Simulation summary

At the r2SCAN+rVV10 level, 2,2,6,6-tetramethyl-3,5-heptanedione (enol) adsorbed on methylated a-SiO₂ representing SiOCH, with surface densities of 2.8 nm⁻² for Si-CH₃ and 1.4 nm⁻² for OH (cell footprint 1.45 nm²) (remark: one patch of a glass that a learned potential made; the slab may have a lower form) shows a d_min(O_molecule–H_surface) of 1.66 Å and a sum of the Bader net atomic charges over the adsorbed molecule of 0.04 e.
According to CCSD(T)//ωB97X-D3(BJ), the gas-phase dissociative electron attachment e⁻ + BCl3(NHMe2) → BCl2(NHMe2) + Cl⁻ (remark: not checked against measurements) has a thermochemical threshold at 0 K of 1.44 eV.
According to HSE06, wurtzite AlN doped with Sc (16.7% of all cation sites), with the dopants filling adjacent c-planes in sequence (fully relaxed Al₄₀Sc₈N₄₈ supercell, single-domain) has a piezo coefficient d33 of 7.2 pm/V, a piezo coefficient d31 of -2.9 pm/V, a piezo coefficient d15 of -3.7 pm/V and an effective d33,f of a film clamped by its substrate, along c of 4.97 pm/V.
According to PBEsol, orthorhombic Pbca (antipolar) ZrO₂ doped with Sn at a 3.12% cation-site fraction and made O-deficient by uncompensated vacancies on 3.12% of O sites (zero stress, one Zr₃₁SnO₆₂ special quasirandom structure (SQS)) (remark: not checked against measurements) has an energy difference from the polar Pca2_1 phase, E − E(Pca2_1) of -1.8 meV per formula unit.
At the r2SCAN level, ordered Al-for-Ga substitution (1 per 8 Ga sites) in GaN (gallium mononitride) (P6₃mc, no. 186) (wurtzite, charge-neutral Ga₇AlN₈ supercell, space group P3m1, (101̄0)[1̄21̄0] shear, other stress components relaxed) shows a shear stress based on instantaneous area at a shear strain γ of 21% of 19.2 GPa, a shear stress based on instantaneous area at a shear strain γ of 24.5% of 20.4 GPa, a shear stress based on instantaneous area at a shear strain γ of 28% of 20.8 GPa and a shear stress based on instantaneous area at a shear strain γ of 31.5% of 20.0 GPa.
At the r2SCAN level, boron impurity at the CSL Σ7 (213̄0)[0001] symmetric tilt boundary in close-packed hexagonal ruthenium (one impurity atom per 0.61 nm²) (remark: this method missed its lab check) shows a ΔE_seg for the lowest-energy segregation site, bulk Ru interstitial reference (negative = attractive) of -1.95 eV.
At the LAK with a full core hole on r2SCAN geometries level, a hydroxyl's O at interstitial H (charge +1) in amorphous In-Zn oxide (In:Zn = 1:1) (remark: such values missed their lab check; a learned potential made the glass; some sites aren't minima in HSE06; most sites include a lasting rearrangement of the glass) shows a defect-induced shift of the O K-edge XANES centroid for the same atom (mean of 15 sites) of 1.07 eV, a minimum signed shift among 15 sites of the O K-edge NEXAFS centroid from that of the same atom in the defect-free cell of 0.74 eV, a highest value over 15 sites of the oxygen K-edge X-ray absorption centroid shift, referenced to the same atom without the defect of 1.67 eV, a 1σ dispersion of the change in X-ray absorption centroid position at the oxygen K edge over 15 sites of 0.27 eV, an average shift in the center of gravity of the O K-edge absorption relative to the same atom without the defect (5 sites with 2 In and 1 Zn nearest neighbors) of 1.12 eV and a shift of the centroid of the O K-edge absorption (relative to the same atom without the defect, mean over the 4 sites where it's bonded to 3 In) of 1.12 eV.
In the lab, ZrAu3 (Pmmn) shows a = 4.802 Å (polycrystal, X-ray Rietveld refinement, on the paper's own axes). At the r2SCAN level, ZrAu3 (Pmmn) (axes a < c < b) shows a lattice parameter along the a axis of 4.840 Å, a lattice parameter b of 6.139 Å and a c lattice constant of 4.917 Å.
At the ωB97M(2)//PBE0-D3(BJ) level, the gas-phase reaction InMe2(NHEt) → InMe2(NH2) + C2H4 (remark: not checked against measurements) shows a ΔH(298 K) of reaction of 65.5 kJ/mol.
At the PBEsol level, Al on Zr's site in a stack of monoclinic ZrO2(010) between TiN(001) electrodes (2.4 Å from the electrode's outer plane at interface 1, at a site bonded to 1 N + 6 O, 9.2×10¹³ per cm²) (remark: one site in one model; not checked against measurements) shows an E_f at the electrode Fermi level, relative to fcc Al and hcp Zr of 2.38 eV.
According to RPBE ΔSCF on r2SCAN+rVV10 geometries, a C atom (bonded to 3 H and In; C-In 2.18 Å; one of 2 alike) of intact adsorbed InMe3 on Mo(110), with half a layer of O in threefold hollows (2×1) (coverage 0.89 per nm²) (remark: its lab check passed, but had no case like this; at best metastable, as a reacted form is lower) has a C 1s core-level binding energy (CLBE, Fermi-level reference, aligned to one measured peak) of 282.84 eV.
According to r2SCAN, an O atom (bonded to 3 Ga; 2.54 Å from the defect) at interstitial H (charge +1; as a hydroxyl; nearest metals Ga at 2.4 Å, Zn at 2.5 Å, Zn at 2.5 Å, Ga at 2.7 Å and Ga at 2.8 Å) in amorphous gallium-zinc oxide (2:1 Ga:Zn) (remark: not checked against measurements; a learned potential made the glass; without the cell's charged background, about 0.2 eV higher per unit of positive charge; with the core hole its sign may differ) has an initial-state O 1s core-level binding energy shift relative to the O average in the defect-free film of 0.80 eV and an initial-state O 1s core-level shift (CLS) from the same atom's binding energy in the pristine structure of 0.09 eV.